Calculated properties

[DFT-PBEsol] wurtzite LiBr(10-10) (P63mc), 10.7 Å slab: calculated E_g (direct) = 4.867 eV; vs observed: bulk LiBr (NaCl structure, Fm-3m): band gap = 7.6 eV
[PBEsol+U] Zn5SeTe4 (I-4): calculated E_g (direct) = 1.403 eV
[DFT-PBEsol] low quartz (SiO2), (0001) slab, 7.3 Å slab: calculated E_g (direct) = 3.672 eV; vs observed: bulk SiO2 (P42/mnm): optical gap = 8.75 eV (single crystal, 290 K, optical absorption threshold)
[PBE+D3(BJ)] BiSb3S3Te3 (Cm) (remark: doubtful: the gap is so narrow that the bands may be crossed or inverted): calculated E_g (direct) = 0.187 eV
[PBE0@PBE] ordered In0.5Al0.5N(11-20) (P3m1), 9.8 Å slab: calculated E_g (direct) = 2.803 eV; vs observed: In0.5Al0.5N (alloy, wurtzite, P63mc): optical gap = 2.56 eV (film, sputtered on sapphire, degenerate n-type 10^20-10^21 cm-3, Burstein-Moss shifted)
[HSE06@PBE] wurtzite AlSb(11-20) (P63mc), 4.4 Å slab: calculated E_g (direct) = 2.202 eV; vs observed: bulk AlSb (F-43m): smallest direct gap = 2.22 eV (300 K, optical)
[DFT (LDA)] Si2CGe(010) (Cm), 8.5 Å slab (remark: doubtful: the gap is so narrow that the bands may be crossed or inverted): calculated E_g (direct) = 0.261 eV
[DFT-PBE] Re3S4Cl (P-1): calculated E_g (direct) = 1.273 eV
[DFT (LDA)] rock salt SrO(110) (Fm-3m), 5.4 Å slab: calculated E_g (direct) = 0.999 eV; vs observed: SrO (Fm-3m): smallest direct gap = 5.79 eV (at X, at an unstated temperature, by optical measurements, on a single crystal)
[HSE06+D3(BJ)] chalcopyrite CuGaSe2(110), 7.9 Å slab: calculated E_g (direct) = 2.185 eV; vs observed: bulk CuGaSe2 (chalcopyrite, I-42d): band gap = 1.7 eV (298 K)
[DFT-PBEsol] Si2GeN4(010) (P21/m), 7.5 Å slab: calculated E_g (direct) = 0.895 eV
[HSE06@PBE] potassium palladium chloride (K2PdCl6) (Fm-3m), (111) slab, 23.0 Å slab: calculated E_g (direct) = 2.443 eV
[GLLB-SC] strontium palladium oxide (Sr2PdO3) (Immm), (001) slab, 19.1 Å slab: calculated E_g (direct) = 1.303 eV
[WC] zinc blende Si0.5Ge0.5 (F-43m): calculated E_g (direct) = 1.245 eV
[HSE06@PBE] GaPO4(100) (I-4), 7.4 Å slab: calculated E_g (direct) = 5.062 eV; vs observed: bulk GaPO4 (P3121): band gap = 7.1 eV
[HSE06@PBE] phenacite-type Ge3N4: calculated E_g (direct) = 3.421 eV
[DFT-PBE] indium copper oxide (InCu3O2) (R-3m), (0001) slab, 13.1 Å slab: calculated E_g (direct) = 0.417 eV
[PBE0@PBE] ordered AlP0.5Sb0.5 (R3m): calculated E_g (direct) = 1.643 eV
[HSE06@PBE] α-cristobalite-like CO2 (P41212), (100) surface, 6.0 Å film: calculated E_g (direct) = 7.049 eV
[GLLB-SC] strontium zinc arsenide (SrZn2As2) (P-3m1), (11-20) slab, 8.5 Å slab: calculated E_g (direct) = 1.852 eV
[HSE06@PBE] lead selenide (PbSe) (Cmcm), free-standing 2D crystal, 1 ML: calculated E_g (direct) = 1.705 eV; vs observed: bulk PbSe (rocksalt, Fm-3m): smallest direct gap = 0.29 eV (300 K)
[DFT-PBE] In3Al2P3As2(11-20) (R3m), 6.2 Å slab: calculated E_g (direct) = 0.715 eV
[DFT-PBEsol] ordered GaP0.5Sb0.5(11-20) (P3m1), 4.1 Å slab: calculated E_g (direct) = 1.503 eV
[DFT-PBEsol] In3Al2AsSb4(11-20) (R3m), 6.7 Å slab: calculated E_g (direct) = 0.336 eV